First-principles data

compound, space group, case, experiment, theory, result
ordered Hf0.75Zr0.25S1.25Se0.75, Pm, uniaxial [100] strain of +1.5%, -, HSE06, theoretical minimum direct energy gap 1.212 eV
simple cubic Bi, -, -, "Bi (R-3m): volume 34.99 Å³/atom (4 K, diffraction)", r²SCAN, volume per atom 35 A^3/atom